barium stannate in R-3, at 10 gigapascals; mBEEF; volume: 15.0 Å³ per atom; vs observed: BaSnO3 (Pm-3m) at ambient pressure: volume 13.87 Å³/atom (diffraction)
YHfTi2N4 in P2/m; r2SCAN meta-GGA; volume: 11.2 Å³ per atom
gamma-Ni3Mo; r2SCAN meta-GGA; volume: 11.5 Å³ per atom; vs observed: volume 11.90 Å³/atom (diffraction)
molybdenum monocarbide in P63/mmc; PET-OMat-S (machine-learned potential); volume: 10.5 Å³ per atom
gold gallium telluride (AuGaTe2) in I-42d; PET-OMAD-S+D3(BJ) (machine-learned potential); volume: 28.6 Å³ per atom
indium ruthenium nickel carbide (InRuNi2C) in P4/mmm; HSE06 hybrid DFT; volume: 12.0 Å³ per atom
C32H22O2 in P21/c; r²SCAN+D3(BJ); volume: 9.4 Å³ per atom; vs observed: volume 9.72 Å³/atom (93 K, diffraction)
Y-Sc-Sn compound YScSn6 in P4/mmm; N12; volume: 24.1 Å³ per atom
lanthanum yttrium silicide (LaY3Si4) in Pm, Amm2-ordered, unlike-pair fraction 39%; DFT (PBEsol); volume: 22.0 Å³ per atom
MgPb2SbP in Cmc21; DFT (PBEsol); volume: 27.3 Å³ per atom
Yb2Eu2Bi2O in I4/mmm, +1.5% biaxial strain in the (001) plane; MACE-MPA-0 (machine-learned potential); volume: 28.6 Å³ per atom
Pd-Au-Cu compound Pd5AuCu8 in Amm2, at 5 gigapascals; MACE-MPA-0 (machine-learned potential); volume: 13.2 Å³ per atom
HfLi2Na2S2O2 in C2/m; HSE06 hybrid DFT; volume: 14.8 Å³ per atom
Zn3STe2 in C222, -2.25% equibiaxial strain in (001); Stillinger-Weber (force field) (remark: doubtful: it relaxed to a cell whose proportions differ from the given one's by over 8%); volume: 23.7 Å³ per atom
C16H10HgN4S4 in C2, at 3 gigapascals; r²SCAN+D3(BJ); volume: 10.5 Å³ per atom; vs observed: C16H10HgN4S4 (C2) at ambient pressure: volume 12.51 Å³/atom (105 K, diffraction)
C6H18BGaO in P21/c; r²SCAN+D3(BJ)-ATM (remark: doubtful: the cell isn't fully relaxed); volume: 8.5 Å³ per atom; vs observed: volume 9.26 Å³/atom (190 K, diffraction)
Cr-Cu compound CrCu4 in P-1; PET-OMat-S (machine-learned potential) (remark: not the ground state); volume: 12.3 Å³ per atom
Y-Ni-Zn-Al compound Y3NiZn2Al3 in P-62m, -1% axial strain in the [0001] direction; r2SCAN meta-GGA; volume: 19.5 Å³ per atom
In3P2Sb in I4/mmm, at 2 GPa; vdW-DF2; volume: 26.6 Å³ per atom
lanthanum lutetium copper oxide (LaLuCu2O6) in R32, at 12 gigapascals; r2SCAN meta-GGA; volume: 10.4 Å³ per atom
Ni3In2Sn3 in R-3m; HSE06 hybrid DFT; volume: 19.1 Å³ per atom
magnesium cobalt bismuth oxide (MgCo2BiO6) in R3; r2SCAN meta-GGA; volume: 10.1 Å³ per atom
orthorhombic zinc germanium nitride in Pna21, +2.25% axial strain in the [100] direction; SevenNet-l3i5+D3(BJ) (machine-learned potential); volume: 11.6 Å³ per atom; vs observed: unstrained ZnGeN2 (Pna21): volume 11.40 Å³/atom (diffraction)
potassium lithium antimonide (K2LiSb) in Cmcm; r2SCAN meta-GGA; volume: 35.4 Å³ per atom
CaCd2SSe2 in Imm2; HISS+SOC; volume: 29.3 Å³ per atom
Nb-Ta-Pt-Al compound NbTa4PtAl2 in Pm; HSE06 hybrid DFT; volume: 16.8 Å³ per atom
TiAl2 in I41/amd, at 5 GPa; MACE-MPA-0 (machine-learned potential); volume: 15.2 Å³ per atom; vs observed: TiAl2 (Cmmm) at ambient pressure: volume 16.09 Å³/atom (diffraction)
silver aluminum sulfide (Ag3AlS4) in Pmm2; PET-OMat-S (machine-learned potential); volume: 22.3 Å³ per atom
titanium bismuth ruthenium oxide (TiBi2RuO6) in R3; optPBE-vdW; volume: 12.5 Å³ per atom
defect pyrochlore lead metastannate, at 6 gigapascals; PET-MAD-S 1.6 (machine-learned potential); volume: 14.4 Å³ per atom; vs observed: PbSnO3 (Fd-3m) at ambient pressure: volume 15.39 Å³/atom (diffraction)
GaAg2BSe4 in Ama2; DFT (PBEsol); volume: 21.8 Å³ per atom
Mg-Rh-Pt compound Mg6RhPt5 in Cmmm, -3% axial strain in the [010] direction; BEEF-vdW; volume: 16.0 Å³ per atom